According to r2SCAN+rVV10, AuSiF6 [P-1] has a net magnetic moment μ of 0.12 μB per atom. At the r2SCAN meta-GGA level, Cr3Se3S [Cm, no. 8] shows a net magnetic moment μ of 1.43 μB per atom. At the r2SCAN meta-GGA level, Zr6CN2 [P-31m, no. 162] shows a net magnetic moment μ of 0.23 μB per atom. According to r2SCAN+U, Ruddlesden-Popper Fe2Sr3O6 [I4/mmm, no. 139] has a net magnetic moment μ of 0.00 μB per atom. At the r2SCAN+U level, PdNiAg2O4 [P2/m, no. 10] shows a net magnetic moment μ of 0.00 μB per atom. According to r2SCAN meta-GGA, CuSO4·3H2O [Cc] has a net magnetic moment μ of 0.07 μB per atom. According to r2SCAN+U, Sr2V3O8 [C2/m] has a net magnetic moment μ of 0.23 μB per atom. At the r2SCAN+U level, MgMnB2O5 [P-1] shows a net magnetic moment μ of 0.00 μB per atom. According to r2SCAN meta-GGA, inverse spinel Ga2CuO4 [Imma, no. 74] has a net magnetic moment μ of 0.00 μB per atom. At the r2SCAN+U level, Co2Ag5F12 [C2/m, no. 12] shows a net magnetic moment μ of 0.00 μB per atom. According to r2SCAN+U, CrSbF4 [Pmn21, no. 31] has a net magnetic moment μ of 0.00 μB per atom. At the r2SCAN+U level, BaYFe4O7 [C2] shows a net magnetic moment μ of 0.00 μB per atom. According to r2SCAN+U, K4CoO4 [P42/nmc] has a net magnetic moment μ of 0.00 μB per atom. According to r2SCAN meta-GGA, Ba2CuAs2O8 [C2/m, no. 12] has a net magnetic moment μ of 0.00 μB per atom. According to r2SCAN+rVV10, Fe3Ba3Se7 [P63mc, no. 186] has a net magnetic moment μ of 0.00 μB per atom. According to r2SCAN+rVV10, orthorhombic CuGeO3 has a net magnetic moment μ of 0.00 μB per atom. At the r2SCAN meta-GGA level, PdKF3 [Pm-3m, no. 221] shows a net magnetic moment μ of 0.00 μB per atom. In the lab, FeSrO3 (Pm-3m) shows a saturation moment per atom of 0.7 μB (in a saturating field, 4 K, pulsed-field magnetization along [111]). At the r2SCAN meta-GGA level, cubic perovskite FeSrO3 [Pm-3m, no. 221] shows a net magnetic moment μ of 0.79 μB per atom. According to r2SCAN+U+rVV10, FeI2 [C2/m, no. 12] has a net magnetic moment μ of 0.00 μB per atom. At the r2SCAN+U level, MnZnAg2O4 [P2/m, no. 10] shows a net magnetic moment μ of 0.00 μB per atom. At the r2SCAN meta-GGA level, GaZnMn6N2 [Fm-3m, no. 225] shows a net magnetic moment μ of 0.00 μB per atom. According to r2SCAN meta-GGA, Ir2MgSr3O9 [P-3m1, no. 164] has a net magnetic moment μ of 0.00 μB per atom. At the r2SCAN+U level, orthorhombic MnLaO3 shows a net magnetic moment μ of 0.80 μB per atom. At the r2SCAN+rVV10 level, GdRbSe2 [R-3m, no. 166] shows a net magnetic moment μ of 0.00 μB per atom. According to r2SCAN+U, double perovskite IrCoLa2O6 has a net magnetic moment μ of 0.40 μB per atom. At the r2SCAN+U level, Mo2La2O7 [Pnnm, no. 58] shows a net magnetic moment μ of 0.00 μB per atom. According to r2SCAN meta-GGA, IrP2O7 [P-1, no. 2] has a net magnetic moment μ of 0.00 μB per atom. At the r2SCAN+U level, Ti7Mg2O15 [P21/m, no. 11] shows a net magnetic moment μ of 0.08 μB per atom. According to r2SCAN+U, PbFe2(AsO4)2(OH)2 [C2/m] has a net magnetic moment μ of 0.00 μB per atom. As measured, FeCl2 (R-3m) has a saturation moment per atom of 1.467 μB (single crystal, in a saturating field, 4.2 K, saturation magnetisation above the metamagnetic transition). According to r2SCAN+U+rVV10, FeCl2 [C2/m, no. 12] has a net magnetic moment μ of 0.00 μB per atom. At the r2SCAN+U level, NbCoBa4O8 [Cmmm, no. 65] shows a net magnetic moment μ of 0.00 μB per atom. As measured, Fe2O3 (R-3c) has a saturation moment per atom of 0.002 μB (α (hematite), in a saturating field, along perpendicular to [111], weak ferromagnetic moment of canted antiferromagnet). At the r2SCAN+U level, alpha-Fe2O3 shows a net magnetic moment μ of 0.00 μB per atom.